DFT results

R-Nb2O5, under biaxial strain of -1% in the (001) plane by HSE06@PBE (remark: doubtful: the result may owe much to the strain of another method's geometry) -> computed band gap 4.48 eV [expt.: unstrained Nb2O5 (amorphous): band gap = 3.4 eV]
CaBr2 (P42/mnm), on the lattice of CaCl2 by GW (G0W0 from LDA) -> computed smallest direct gap 6.944 eV
N1 V1 (#225) by PBEsol -> volume 8.4 Å³ per atom [expt.: volume = 8.77 Å³/atom (diffraction)]
In1 Sn1 (#21) by SevenNet-0 (machine-learned potential) -> volume 28.6 Å³ per atom
ordered Sn0.0625Ge0.5625Si0.375 (#156), uniaxial [0001] strain of +1% by PET-MAD-S 1.6 (machine-learned potential) -> energy relative to the unstrained cell 1.153 meV/atom, uniaxial stress, positive in tension 1.506 GPa
Zn2Ge3Sn3O8 (P4mm) by HSE06 -> computed smallest direct gap 1.698 eV
ordered MnSi0.25Ge0.75 (#146), under biaxial strain of +3% in the (11-20) plane, other dimensions fixed by PET-OMat-S (machine-learned potential) -> energy relative to the unstrained cell 21.44 meV/atom, mean in-plane stress, positive in tension 8.046 GPa
ordered Ga0.5Al0.5N (#156), P3m1 chemical order, 38% hetero-pairs by PET-OMAD-S (machine-learned potential) -> energy of formation -1.05 eV per atom
Nb2 Pd3 Te8 (#55) by PBE0@PBE (remark: doubtful: the step to a band edge, which was taken from another method's bands, may not hold here) -> computed smallest direct gap 1.305 eV
Nb1 S8 Ta1 W2 (#1), under biaxial strain of -2% in the (100) plane by r2SCAN+D3(BJ) -> longest distance from Ta to its first shell of neighbours 2.446 Å, strain normal to the (100) plane 0.462 %
cubic RuSe2 by HSE06@PBE -> computed smallest direct gap 1.187 eV
Ni1 Pt1 Si1 (#6) by PBEsol -> energy of formation -0.65 eV per atom